Calculated properties

When RuPb2 [P4/mmm] is calculated with DFT-r2SCAN, the formation energy is 0.26 eV/atom. We ran DFT-PBEsol on MnCo3Al2 [P4/mmm] and found that its lattice constant a is 2.825 Å, its lattice constant c is 8.432 Å, its density is 7.052 g/cm³ and its mean distance to the nearest neighbour is 2.435 Å. When NaAlSiO4 [I-4] (using the AgAlSiO4 cell parameters) is calculated with DFT-PBEsol, the bulk modulus is 60 GPa. In the lab, unstrained NaAlSiO4 (calcium ferrite type, Pnma) shows a bulk modulus of 185 GPa (third-order Birch-Murnaghan fit, K0 and K0' both refined, X-ray diffraction). We ran DFT-r2SCAN on NbMoSi2C4 [P3m1] and found that its formation energy is 0.15 eV/atom. We ran optB88-vdW on CdZnSnO4 [Pmma] (-2% uniaxial strain along [001]) and found that its mean electron effective mass is 0.16 m_e. We ran DFT-r2SCAN on V5MnSi2 [P-4m2] (+1.5% [001] uniaxial strain, lateral dimensions fixed) and found that its density of states within about 0.2 eV of the Fermi level is 0.613 states/eV per atom and its uniaxial stress, positive in tension is 6.677 GPa. When Gd6GeTe3Se2 [C2/m] is calculated with DFT-r2SCAN (remark: not the ground state), the bulk modulus is 66 GPa. We ran DFT-r2SCAN on Ba2Au3In4Ga [P-4m2] (ε_biax = -1.5% in the (100) plane, all other strains zero) and found that its density of states within about 0.2 eV of the Fermi level is 0.490 states/eV per atom and its mean in-plane stress, positive in tension is -2.225 GPa. We ran DFT (LDA) on Pt7Al [Fm-3m] (at p = 2 GPa) (remark: doubtful) and found that its density of states within about 0.2 eV of the Fermi level is 1.034 states/eV per atom. We ran SOGGA on CoGa3 [P42/mnm] and found that its theoretical band gap is 0.00 eV. As measured, it has a band gap of 0 eV (tetragonal, a metal, no gap). When Au2CdGeS4 [Pmn2_1] ((100)-plane biaxial strain: +0.8%) is calculated with DFT-r2SCAN, the lattice constant a is 7.832 Å, the lattice constant b is 7.258 Å, the lattice constant c is 6.640 Å, the density is 6.223 g/cm³, the mean distance to the nearest neighbour is 2.298 Å and the shortest distance from Cd to its first shell of neighbours is 2.543 Å. When Rh5Al3 [Cmmm] is calculated with HSE12s+SOC, the density of states within about 0.2 eV of the Fermi level is 0.330 states/eV per atom. When NiCu [P3m1] (at p = 8 GPa) is calculated with rSCAN, the density of states within about 0.2 eV of the Fermi level is 0.947 states/eV per atom, the mean Fermi velocity is 3.071 10⁵ m/s, the spin polarisation near the Fermi level is -66.49 % and the largest spin moment on one atom is 0.619 μB. When MgIn2Se4 [R-3m] is calculated with HSE06+D3, the lattice constant a is 4.067 Å, the lattice constant c is 40.19 Å, the density is 4.931 g/cm³, the mean distance to the nearest neighbour is 2.564 Å and the shortest distance from In to another atom is 2.493 Å. Measurements on MgIn2Se4 (R-3m) find a = 4.03, c = 39.7 Å. When La2Mo2C3 [C2/m] (-1.5% biaxial strain in the (100) plane) is calculated with optB88-vdW, the theoretical band gap is 0.00 eV. When KGe6 [Cmcm] is calculated with DFT-PBEsol, the volume is 22.9 Å³/atom.